crystal	symmetry	system	experimental value	theory	ΔE_f [eV atom⁻¹]
orthorhombic SiS2	Ibam, #72	-	formation enthalpy = -250 kJ/mol, or -0.88 eV/atom (298 K, thermochemical tables)	r²SCAN+rVV10	-0.7
MgSnO3	Ibca	no spin	-	HSE06	-2.1
tetragonal Ru2PtZn2Ga4	I4/mmm, #139	-	-	r²SCAN	-0.4
monoclinic CuZnTi4N3	Cm, #8	-	-	OFR2	-1.3
tetragonal Cs4Rb2MgV2PoO8	I-4, #82	-	-	r²SCAN	-2.2
cubic PdSn4Te4	P-43m, #215	-	-	r²SCAN+rVV10	-0.2
CsRbLiGaAs2	C2/m	-	-	HSE06+D3	-0.7
monoclinic MgZn3(SeH)Se3Cl	P2_1/m, #11	-	-	HSE06+D3	-0.9